Formula	Symmetry	System	Theory	Remark	Result	measured
Fr1 Rb2 Sb1 Te4	I4̄2m	-	LAK	-	hole mass (harmonic mean over directions) 1.233 m_e	-
Ag1 As1 F4	P4/mmm	-	LDA	-	volume 12.4 Å³/atom	-
C₄H₆N₆O₃	C2/c	at a pressure of 4 GPa	rVV10	-	volume 8.1 Å³/atom	C4H6N6O3 (C2/c) at ambient pressure: volume = 9.76 Å³/atom (100 K, diffraction)
SiC2O4	C2/c	-	B1WC	-	calculated smallest direct gap 2.867 eV	-
Co1 Fe5 Pt4	Cmmm	-	PBEsol+DMFT	-	largest lasting moment of a d shell in the paramagnet 2.516 μB; largest instantaneous moment of a d shell 2.775 μB	-
AuAlS2	R3m	-	HSE06	-	calculated band gap 2.16 eV	-
Ba1 Mg1 Sr2 Te4	P1̄	-	GGA-PBEsol	-	volume 35.0 Å³/atom	-
F5 H2 N1 Te1	P2₁	at a pressure of 1.5 GPa	HSE06+D3(BJ)	-	calculated smallest direct gap 4.248 eV	-
VTe	Cmcm	-1.2% uniaxial strain along [100]	r²SCAN	-	largest spin moment on one atom 2.296 μB	-
TlZnCdBO3Cl2	R3	at 0.5 GPa	HSE06	-	calculated band gap 4.51 eV	-
Cd1 O8 Zn7	P3m1	biaxially strained by -1% in the (112̄0) plane	GGA-PBEsol	-	energy relative to the unstrained cell 1.398 meV/atom; mean in-plane stress, positive in tension -1.690 GPa	-
Ba3 Nb2 O9 Ti1	P3̄m1	at a pressure of 5 GPa	PBEsol+DMFT	-	largest lasting moment of a d shell in the paramagnet 0.186 μB; largest instantaneous moment of a d shell 1.458 μB; mass enhancement of the quasiparticles 1.226	-
As2 Cu3 La1	P3̄m1	-	PET-MAD-S 1.6 (machine-learned potential)	without LO-TO splitting	highest zone-center phonon 184 cm-1	-
Cd2 Fe3 Ga1	P4/mmm	-	LDA	doubtful: it relaxed to a cell whose proportions differ from the given one's by over 8%	magnetic moment 0.95 μB/atom	-
F6 S1	Im3̄m	at a pressure of 6 GPa	G0W0+BSE	-	binding energy of the lowest direct exciton 4.107 eV; energy of the lowest bright exciton 11.05 eV; refractive index at 589 nm with excitons 1.373	-
Au3Cu	Imm2	-	GGA-PBEsol	-	calculated band gap 0.00 eV	Au3Cu (ordered L1_2, Pm-3m): band gap = 0 eV (metallic, no gap)
Ca2 O6 W1 Zn1	R3	-	MACE-MPA-0 (machine-learned potential)	-	shear modulus (Hill average) 45.00 GPa; Young's modulus (Hill average) 118.5 GPa; elastic constant C11 224.2 GPa; elastic constant C12 116.0 GPa; elastic constant C13 62.76 GPa; elastic constant C33 116.3 GPa	-
Ga1 In2 N6 Sc3	Pm	-	r²SCAN	-	volume 11.6 Å³/atom	-
Ru1 Zn1	Pm3̄m	-	r²SCAN	-	volume 13.6 Å³/atom	-
Ni1 Te4 Y5	I4/m	-	GGA-PBEsol	-	volume 27.0 Å³/atom	-
Ag1 Al2 Li1 Se8 Sn2	Imm2	-	HSE06	-	onset of strong absorption (10 per μm) 2.805 eV; reflectance at 589 nm 24.20 %; refractive index at 589 nm 2.881; extinction coefficient at 589 nm 0.376; refractive index at 193 nm 2.292; extinction coefficient at 193 nm 2.392	-
Ba2 S2 Se2 Si1	P2₁/m	-	r2SCAN50	-	calculated smallest direct gap 6.007 eV	-
Mn2 Mo1 N1	R3m	biaxially strained by -1% in the (112̄0) plane	GGA-PBEsol	-	magnetic moment 0.30 μB/atom	-
Fe1 Hf3 Ni2	P4/mmm	-	PET-OMat-S (machine-learned potential)	-	elastic constant C44 45.80 GPa; Poisson's ratio (Hill average) 0.366; longitudinal speed of sound in a polycrystal 4.069 km/s; transverse speed of sound in a polycrystal 1.873 km/s; elastic Debye temperature 250.4 K	-